Computed values

r2SCAN gives hexagonal InSc₃ a volume per atom of 23.1 A^3/atom. As measured, it has a volume of 23.13 Å³/atom (diffraction).
r2SCAN+rVV10 predicts that Na₂ThSe₃ (sodium thorium selenide) in C2/m has a volume per atom of 26.9 A^3/atom.
r2SCAN gives the Hf-Pt-Zn compound Hf₃Pt₃Zn₂ in P6₃/mcm a volume per atom of 17.4 A^3/atom.
r2SCAN gives Y₄BiSe₂ (yttrium bismuth selenide) in Cmcm a volume per atom of 27.2 A^3/atom.
HSE06 predicts that RbTaO₃ (rubidium tantalum oxide) in R3̄ has a volume per atom of 16.5 A^3/atom. As measured, RbTaO3 (C2/m) has a volume of 16.53 Å³/atom (diffraction).
PBEsol predicts that Ta₂CrB₂ (tantalum chromium boride) in P4/mbm has a volume per atom of 11.1 A^3/atom.
r2SCAN gives the Ba-Sr-Au-Sn compound BaSr₂Au₈Sn₃ in Pnnm a volume per atom of 23.7 A^3/atom.
r2SCAN predicts that Ta2BeSi in P21/m has a volume per atom of 13.9 A^3/atom.
r2SCAN+rVV10 gives La₅PSe₄ in I4/mmm a volume per atom of 28.0 A^3/atom.
r2SCAN predicts that cubic SnRb₂I₆ has a volume per atom of 44.5 A^3/atom. When it is measured, the volume is 43.36 Å³/atom (diffraction).
r2SCAN predicts that ZrCs₂Ge₃O₉ in P6₃/m has a volume per atom of 16.8 A^3/atom.
r2SCAN predicts that Rh₃Se₈ (rhodium selenide) in R3̄ has a volume per atom of 19.8 A^3/atom. In the lab, it shows a volume of 19.29 Å³/atom (diffraction).
r2SCAN+rVV10 gives Au4In3Sn2Sb in P3m1 a volume per atom of 23.4 A^3/atom.
r2SCAN+U predicts that NiCoO₃ (nickel cobalt oxide) in P1̄ has a volume per atom of 9.1 A^3/atom.
r2SCAN+rVV10 predicts that FeZnB₄C₁₆N₁₆ in P3̄m1 has a volume per atom of 14.4 A^3/atom.
r2SCAN+U gives Li9V5Si2O16 in P-1 a volume per atom of 8.5 A^3/atom.
r2SCAN predicts that Sc3Sb2Te in Immm has a volume per atom of 25.5 A^3/atom.
r2SCAN gives Cu2CoO5 in C2/c a volume per atom of 9.3 A^3/atom.
r2SCAN+D4 predicts that NbSe₃ (niobium selenide) in P2₁/m has a volume per atom of 22.0 A^3/atom. Experimentally, it has a volume of 21.30 Å³/atom (diffraction).
r2SCAN+rVV10 predicts that La4Pd3GeSb8 in P-42m (no spin) has a volume per atom of 25.5 A^3/atom.
r2SCAN gives NaOCN in R3m a volume per atom of 13.8 A^3/atom. In the lab, it shows a volume of 13.93 Å³/atom (diffraction).
r2SCAN predicts that the Mg-Cu-Al compound MgCu₇Al₅ in Imm2 has a volume per atom of 13.6 A^3/atom.
r2SCAN+rVV10 gives SmInS₃ (samarium indium sulfide) in R3c a volume per atom of 24.3 A^3/atom.
r2SCAN gives U2Pt3Al in C2/m a volume per atom of 19.8 A^3/atom.
r2SCAN+rVV10 predicts that BeMgSi₂P₄ in I4̄2m has a volume per atom of 18.5 A^3/atom.
r2SCAN+rVV10 gives NbW in Cmmm a volume per atom of 16.6 A^3/atom.
r2SCAN predicts that NpZnGe₂ (neptunium zinc germanide) in P4/mmm has a volume per atom of 19.2 A^3/atom.
r2SCAN predicts that Sc5MgAl3 in P63/mcm has a volume per atom of 21.0 A^3/atom.
r2SCAN+U predicts that Na₃₂Mn₇NbO₃₂ (sodium manganese niobium oxide) in P1 has a volume per atom of 13.5 A^3/atom.
r2SCAN predicts that La₃Pd₄As₄ (lanthanum palladium arsenide) in Immm has a volume per atom of 21.3 A^3/atom.
r2SCAN predicts that In₂Ti₂O₇ (indium titanium oxide) in Pnma (non-spin-polarized) has a volume per atom of 11.2 A^3/atom.
r2SCAN+rVV10 gives the Hg-In compound Hg₃In in C222 a volume per atom of 24.8 A^3/atom.